Simulation summary

ZnSnO$_3$ (zinc metastannate) (space group #38)
functional: GGA-PBEsol
ΔH$_f$: -1.37 eV/atom

Ru$_3$Ag$_2$Co$_7$ (space group #156)
functional: PBEsol+DMFT
largest persistent d-electron local moment in the paramagnet: 1.007 Bohr magnetons
largest equal-time local magnetic moment of any d shell: 1.678 Bohr magnetons
mass enhancement m*/m: 2.247

Au$_2$Al$_2$C$_3$ (space group #160)
functional: r²SCAN
ΔH$_f$: 0.75 eV/atom

C$_8$H$_6$N$_2$O$_2$S$_4$ (space group #2)
functional: HISS
computed band gap: 2.29 eV

Zr3Ta5Si8 (space group Pm)
functional: GGA-PBEsol
mean density of states in a window of roughly ±0.4 eV centred on E$_F$: 0.475 states/eV per atom

MgTaAu$_6$ (space group #123), -1.2% isotropic strain within the (100) plane
functional: r²SCAN
mean density of states in a window of roughly ±0.2 eV centred on E$_F$: 0.588 states/eV per atom
E(ε) − E(0): 0.252 meV per atom
average of the two in-plane principal stresses (tension taken as positive): -0.433 GPa

RuAl2 (space group I4/mmm), +1.5% biaxial strain in the (100) plane, other dimensions held
functional: PET-OMat-S (machine-learned potential)
E(ε) − E(0): 7.158 meV per atom
average of the two in-plane principal stresses (tension taken as positive): 5.276 GPa

Ti$_3$Pt$_2$NiSi$_3$ (space group #156), [11$\bar{2}$0] axis strained uniaxially by +1%
functional: PET-OMat-S (machine-learned potential)
average volume per atom: 16.3 Å3/atom

FeGaAl (space group #107)
functional: WC
shear modulus (VRH average): 95.65 GPa
VRH Young's modulus: 238.9 GPa
elastic constant C$_{11}$: 249.0 GPa
elastic constant C$_{12}$: 116.4 GPa
elastic constant C$_{13}$: 119.8 GPa
elastic constant C$_{33}$: 217.3 GPa

Lu8Fe2InGa5 (space group I4/mmm)
functional: GGA-PBEsol
elastic constant C$_{33}$: 109.0 GPa
elastic constant C$_{44}$: 59.38 GPa
Poisson's ratio ν$_H$ in the Hill approximation: 0.265
longitudinal sound speed in the polycrystalline material: 3.746 km s⁻¹
S-wave velocity of the polycrystalline material: 2.117 km s⁻¹
Θ$_D$ (elastic): 259.3 K

Hf$_4$Ir$_3$RhPt$_4$Zn$_4$ (space group #215)
functional: r²SCAN
average volume per atom: 15.8 Å3/atom

MnS$_2$ (manganese disulfide) (space group #164)
functional: DFT-LDA
mean density of states in a window of roughly ±0.2 eV centred on E$_F$: 0.743 states/eV per atom
average v$_F$: 3.129 10⁵ m/s
DOS spin polarization near E$_F$: -27.65 %
maximum site-projected spin moment: 2.240 Bohr magnetons
spin-orbit-induced magnetic anisotropy energy (positive for an easy axis): -0.081 meV per atom
MAE per unit volume (positive for easy-axis anisotropy): -0.865 MJ/m³
expt.: MnS2 (Pa-3): ordered moment = 5 μB (for Mn, 4.2 K)

MnAlBSnO$_6$ (space group #146), at the lattice parameters of HgAlBSnO$_6$
functional: r²SCAN
maximum site-projected spin moment: 4.537 Bohr magnetons

D88 Mn$_5$Ge$_3$
functional: GGA-PBEsol
mean density of states in a window of roughly ±0.4 eV centred on E$_F$: 0.819 states/eV per atom
DOS spin polarization near E$_F$: -5.53 %
maximum site-projected spin moment: 2.845 Bohr magnetons
expt.: ordered moment = 3.32 μB (for Mn, roughly, the larger of two Mn sites, at 5 K, by neutron diffraction, on a powder)

SrRhCuGe2 (space group I-4m2)
functional: MACE-MPA-0 (machine-learned potential)
lowest Γ-point phonon frequency excluding acoustic modes (imaginary reported as negative): 64.54 1/cm

FeBr$_4$ (space group #121)
functional: OFR2
net spin moment: 0.80 μB per atom